Q: What does rVV10 give for NaOsO3 (Pnma)?
A: The compression modulus is 154 GPa.
Experimentally, NaOsO3 (Pnma) has a bulk modulus of 152 GPa (orthorhombic perovskite, synchrotron XRD compression to 41 GPa).

Task: estimate the r²SCAN result for tetragonal Ta₅Ge₃ (I4/mcm).
Answer: a 6.627 Å and c 12.023 Å
In experiments on Ta5Ge3 (I4/mcm), a = 6.599, c = 12.01 Å (α).

Task: estimate the rVV10 result for orthorhombic PbCsBr₃ (Pnma) (remark: it relaxed far from the starting structure).
Answer: a 8.614 Å, lattice parameter b 11.844 Å and c 7.803 Å
Experiment gives it a = 5.874 Å (perovskite, on the paper's own axes).

Task: estimate the HSE06 result for Ba2In2Se5 (Pbca).
Answer: a 12.390 Å, lattice parameter b 13.808 Å and c 13.337 Å
Experimentally, it has a = 12.225, b = 13.657, c = 13.182 Å (diffraction, on the paper's own axes).

Q: What does HSE06 give for pyrite-type PtSb2 (Pa-3)?
A: The compression modulus is 124 GPa.

Task: estimate the G₀W₀@r2SCAN, plus r2SCAN's shift by spin-orbit coupling result for NaInO2 (R-3m) (on the r2SCAN structure).
Answer: calculated min. direct gap 4.31 eV
When NaInO2 (R-3m) is measured, the band gap is 3.9 eV (rhombohedral delafossite, powder, diffuse reflectance spectroscopy).

Task: estimate the MS2 result for zircon VErO₄.
Answer: atomic volume 12.9 Å³ per atom
In the lab, it shows a volume of 13.17 Å³/atom (diffraction).

Q: What does GLLB-SC give for triclinic InTlP₂Se₆ (P1̄) (on the r2SCAN+rVV10 structure)?
A: The calculated energy band gap is 2.50 eV.

Task: estimate the DD-r2SCANH with spin-orbit coupling result for RbSb (P212121) (on the r2SCAN+rVV10 structure).
Answer: calculated energy band gap 1.40 eV
In the lab, it shows a band gap of 0.88 eV.

Task: estimate the r²SCAN result for alpha-GeSe (Pnma).
Answer: E_coh 3.40 eV atom⁻¹
Measurements on it find a cohesive energy of 642 kJ/mol (heats of formation).

Task: estimate the rev-vdW-DF2 result for orthorhombic PbCsI₂Br (Pnma).
Answer: atomic volume 44.8 Å³ per atom
In the lab, PbCsI2Br (P21/m) shows a volume of 48.16 Å³/atom (295 K, diffraction).

Task: estimate the PBEsol result for B2 CuSc (Pm3̄m).
Answer: ΔHf -0.27 eV atom⁻¹

Q: What does MS2 give for pyrite CoS₂?
A: The a is 5.535 Å.
Experiment gives it a = 5.52 Å (cattierite, natural mineral, minor Ni and Fe).

Q: What does PBE give for orthorhombic Mo₂BC (Cmcm)?
A: The longitudinal acoustic velocity (vL) is 8.14 km s⁻¹, the transverse acoustic velocity is 4.68 km s⁻¹ and the Debye temp. is 706 K.
Experiment gives Mo2BC (Cmcm) a Debye temperature of 529 K (orthorhombic, calorimetric, counted per Mo atom only).

Q: What does PBE0 give for zincblende BSb?
A: The atomic volume is 17.8 Å³ per atom.

Task: estimate the LC-ωPBE result for wurtzite CdS (P6₃mc) (on the r2SCAN+rVV10 structure).
Answer: calculated min. direct gap 7.07 eV
Experiment gives it a band gap of 2.4 eV (greenockite).